First-principles data

According to PBE+U, scheelite-type WEuO4 has a volume of 14 Å³ per atom.
Measurements on CsIO3 (R3m) find a volume of 20.37 Å³/atom (296 K, diffraction). At the RPBE level, CsIO3 (R3m) shows a volume of 27 Å³ per atom.